- antifluorite lithium telluride (Fm-3m, #225), uniaxial strain ε = +1.5% along [001]: GGA-PBE (remark: without LO-TO splitting) maximum zone-center phonon frequency (no LO-TO splitting) 297 1/cm
- MgGeO3 (magnesium metagermanate) (C2/m, #12): rigid-ion Morse (force field) (remark: without LO-TO splitting) maximum zone-center phonon frequency (no LO-TO splitting) 886 1/cm; vs expt.: MgGeO3 (R-3): highest zone-centre phonon = 722 cm⁻¹ (powder, Raman and infrared spectroscopy)
- ordered Mg0.2Zn0.8O (C2/m, #12), -1.5% equibiaxial strain in (001): GGA-PBEsol (remark: without LO-TO splitting) maximum zone-center phonon frequency (no LO-TO splitting) 512 1/cm
- Rh2S3 (rhodium(III) sulfide) (R-3c, #167), P = 1.5 GPa: vdW-DF (remark: without LO-TO splitting) maximum zone-center phonon frequency (no LO-TO splitting) 398 1/cm
- AlBN2 (P-4m2, #115), -2% equibiaxial strain in (100): GGA-PBE (remark: without LO-TO splitting) maximum zone-center phonon frequency (no LO-TO splitting) 953 1/cm
- K3Cl2Br (P-6m2, #187): MACE-MPA-0 (machine-learned potential) (remark: without LO-TO splitting) maximum zone-center phonon frequency (no LO-TO splitting) 189 1/cm
- Sc2InBN4 (P4/mmm, #123): SevenNet-0 (machine-learned potential) (remark: without LO-TO splitting) maximum zone-center phonon frequency (no LO-TO splitting) 1098 1/cm
- AgInAsCl (P3m1), -1% biaxial strain in the (0001) plane: PET-MAD-S 1.6 (machine-learned potential) (remark: without LO-TO splitting) maximum zone-center phonon frequency (no LO-TO splitting) 240 1/cm
- WNi (P4/mmm, #123), -0.8% equibiaxial strain in (001): DFT-LDA (remark: without LO-TO splitting) maximum zone-center phonon frequency (no LO-TO splitting) 238 1/cm
- Cd4SSe2Te (P3m1): PET-OMat-S (machine-learned potential) (remark: without LO-TO splitting) maximum zone-center phonon frequency (no LO-TO splitting) 257 1/cm
- In2NP (P3m1, #156): DFT-LDA (remark: without LO-TO splitting) maximum zone-center phonon frequency (no LO-TO splitting) 493 1/cm
- CdHgSTe (R3m, #160): GGA-PBE (remark: without LO-TO splitting) maximum zone-center phonon frequency (no LO-TO splitting) 241 1/cm
- FePI (Pmn21, #31), with the lattice vectors of FeAsI: SevenNet-0 (machine-learned potential) (remark: without LO-TO splitting) maximum zone-center phonon frequency (no LO-TO splitting) 337 1/cm
- Li2O (lithium oxide) (Fm-3m, #225): PBE+D3 (remark: without LO-TO splitting) maximum zone-center phonon frequency (no LO-TO splitting) 564 1/cm; vs expt.: highest zone-centre phonon = 520 cm⁻¹ (antifluorite, powder, Raman spectroscopy)
- GeNiSi (F-43m, #216): GGA-PBE (remark: without LO-TO splitting) maximum zone-center phonon frequency (no LO-TO splitting) 256 1/cm
- LaYAl2O6 (R32, #155), uniaxial strain ∥ [11-20]: +3.6%, transverse dimensions constant: GGA-PBEsol (remark: without LO-TO splitting) maximum zone-center phonon frequency (no LO-TO splitting) 714 1/cm
- Ir2NiAg2Cu7 (Pmm2): MACE-MPA-0 (machine-learned potential) (remark: without LO-TO splitting) maximum zone-center phonon frequency (no LO-TO splitting) 211 1/cm
- ordered Ge0.5Si0.5O2 (Cmmm, #65), +0.75% equibiaxial strain in (001): GGA-PBE (remark: without LO-TO splitting) maximum zone-center phonon frequency (no LO-TO splitting) 840 1/cm
- Ba2TiSnO6 (Fm-3m), -2.4% biaxial strain in the (001) plane: GGA-PBEsol (remark: without LO-TO splitting) maximum zone-center phonon frequency (no LO-TO splitting) 805 1/cm
- zinc blende indium phosphide (F-43m, #216), (001) plane strained biaxially by +2%, remaining dimensions unchanged: PET-OMat-S+D3(BJ) (machine-learned potential) (remark: without LO-TO splitting) maximum zone-center phonon frequency (no LO-TO splitting) 282 1/cm; vs expt.: unstrained InP (zinc blende (B3), F-43m): highest zone-centre phonon = 306.9 cm⁻¹ (confocal micro-Raman)
- Hg3SeTe2 (Imm2, #44): GGA-PBEsol (remark: without LO-TO splitting) maximum zone-center phonon frequency (no LO-TO splitting) 164 1/cm
- RuRhCo2 (P2/m): MACE-MPA-0 (machine-learned potential) (remark: without LO-TO splitting) maximum zone-center phonon frequency (no LO-TO splitting) 239 1/cm
- sinoite (disilicon dinitride oxide): DFT-LDA (remark: without LO-TO splitting) maximum zone-center phonon frequency (no LO-TO splitting) 1078 1/cm
- Cd2Ta3 (P4/mbm, #127): PET-OMat-S (machine-learned potential) (remark: without LO-TO splitting) maximum zone-center phonon frequency (no LO-TO splitting) 258 1/cm
- Sb2Se2Te (R3m), +1% biaxial strain in the (0001) plane: PBE+D3(BJ) (remark: without LO-TO splitting) maximum zone-center phonon frequency (no LO-TO splitting) 187 1/cm
- MgZnO2 (P-4m2), +2.4% biaxial strain in the (100) plane: GGA-PBE (remark: without LO-TO splitting) maximum zone-center phonon frequency (no LO-TO splitting) 499 1/cm
- ordered Ga0.75Al0.25As (P-4m2, #115): GGA-PBEsol (remark: without LO-TO splitting) maximum zone-center phonon frequency (no LO-TO splitting) 375 1/cm
- ZnO (F-43m): r²SCAN (remark: without LO-TO splitting) maximum zone-center phonon frequency (no LO-TO splitting) 399 1/cm; vs expt.: ZnO (P63mc): highest zone-centre phonon = 552 cm⁻¹ (the silent B1 mode, at 10 K, by inelastic neutron scattering, on a single crystal)
- MgSe2 (I4/mmm, #139): PBE+D3(BJ) (remark: without LO-TO splitting) maximum zone-center phonon frequency (no LO-TO splitting) 210 1/cm
- β-Si3N4 (P63/m), +2.4% biaxial strain in the (0001) plane: non-SCC DFTB (tight binding) (remark: without LO-TO splitting) maximum zone-center phonon frequency (no LO-TO splitting) 1072 1/cm; vs expt.: unstrained Si3N4 (P63/m): highest zone-centre phonon = 1047 cm⁻¹ (Raman)
- KHV2O6 (R3): GGA-PBEsol (remark: without LO-TO splitting) maximum zone-center phonon frequency (no LO-TO splitting) 1219 1/cm
- insoluble anhydrite (calcium sulfate), +0.5% equibiaxial strain in (100): GGA-PBEsol (remark: without LO-TO splitting) maximum zone-center phonon frequency (no LO-TO splitting) 1100 1/cm; vs expt.: unstrained CaSO4 (Cmcm): highest zone-centre phonon = 1160 cm⁻¹ (Raman)